crystal & space group & case & method & total magnetic moment per atom [Bohr magnetons per atom] & measured \\
\hline
TiCoPtZn & F-43m & on the lattice of TiCoNiZn & r2SCAN+SOC & 0.3 & - \\
anti-ThCr2Si2-type Gd₂BiO₂ & - & +3% shear strain between [001] and [100] & hybrid DFT (HSE06) & 2.8 & - \\
Cr₂HfZr₂S₈ & C2/m & - & hybrid DFT (HSE06) & 0.5 & - \\
Co₆PtGe₄ & P3m1 & - & DFT-PBEsol & 0.3 & - \\
plutonium trifluoride & P6₃/mmc & - & HISS & 1.2 & - \\
nickel metaborate & C2/c & spins parallel & DFT-PBEsol & 0.3 & - \\
Pd₆Co & C2/m & on the lattice of Pd6Pt & DFT (r2SCAN) & 0.6 & - \\
Ti₂Co & I4/mmm & +1.2% uniaxial strain along [110] & DFT (r2SCAN) & 0.2 & - \\
MnAgCuAl & F4̄3m & - & hybrid DFT (HSE06) & 1.0 & - \\
MnAl₂GeO₆ & R3 & on the lattice of MnAl2SnO6 & hybrid DFT (HSE06) & 0.5 & - \\
NpAsS & P4/nmm & +1.5% biaxial strain in the (001) plane & DFT (LDA) & 1.2 & - \\
Np3Se4 & I-43d & +2.4% uniaxial strain along [001] & MVS & 1.8 & - \\
FeCo4Zn2Sn & P4/mmm & - & DFT-PBEsol & 0.6 & - \\
Gd₂Cu₂In & P4/mbm & - & hybrid DFT (HSE06) & 3.1 & - \\
H6VO3F3 & R3m & at 6 GPa & DFT (r2SCAN) & 0.2 & - \\
La₂Fe₁₇ & R3̄m & +1% biaxial strain in the (0001) plane & DFT-PBEsol & 1.6 & - \\
Na₂Fe₂OSe₂ & I4/mmm & spins up-up-down-down & DFT-PBEsol & 0.0 & - \\
CrPd₆Zn & P4/mmm & spins up-up-down & AM05 & 0.1 & - \\
HMnOI & Cmc2₁ & - & SOGGA11 & 0.0 & - \\
MgCo₄Zn₃ & P4/mmm & - & DFT (r2SCAN) & 0.8 & - \\
Mo₄Co₃Pt₃ & P3m1 & - & DFT-PBEsol & 0.4 & - \\
manganese(II) iodide & C2/m & on the lattice of MnAt2 & r2SCAN+D3(BJ) & 0.0 & - \\
B20 manganese monosilicide & - & at 5 GPa & v2-sregTM & 0.5 & MnSi (cubic B20, P213) at ambient pressure: saturation moment per atom 0.2 μB (single crystal, SQUID magnetometry) \\
BaSrRu2O6 & Imm2 & -0.75% uniaxial strain along [001] & MS-PBEl & 0.4 & - \\
Ta3Mn8Mg & P3m1 & - & GAM & 0.6 & - \\
Mo₂RuNiSi₂ & R3m & - & DFT (r2SCAN) & 0.3 & - \\
CuMn2O4 & Fd-3m & spins parallel & DFT (LDA) & 0.7 & - \\
vanadium oxydifluoride & Imm2 & spins parallel & LDA+U & 0.2 & - \\
C10H12Br2CuN4O2 & P-1 & at 1 GPa & HSE06+D3(BJ) & 0.0 & - \\
FeCu₂Pt₂Pd₄ & Imm2 & - & DFT (LDA) & 0.5 & - \\
NiAlCl₆ & C2/m & +1.5% biaxial strain in the (100) plane & optPBE-vdW & 0.1 & - \\
Fe₃Si₂ & R3̄m & - & DFT (r2SCAN) & 1.1 & - \\